First-principles data

| Crystal | Space group | Case | Theory | Remark | Result | experimental value |
|---|---|---|---|---|---|---|
| O6 Sn1 Sr2 Ti1 | #87 | - | rev-vdW-DF2 | doubtful | hole effective mass m<sub>h</sub>* harmonically averaged over directions 1.784 m_0 | - |
| Ga6 S2 Se3 Te1 | - | two-dimensional (2D) nanosheet | r2SCAN | doubtful | valence band maximum below the vacuum level 6.19 eV | - |
| fct PtFe | - | - | PBEsol | not the ground state | D(E) averaged from about 0.4 eV below to about 0.4 eV above E<sub>F</sub> 1.072 states/eV per atom; largest local magnetic moment (spin contribution) 2.818 μ_B | ordered moment = 2.8 μB (for Fe, by neutron diffraction, on a bulk sample) |
| Ge1 O4 Ti1 | #113 | - | PBEsol | - | E<sub>f</sub> -2.38 eV per atom | - |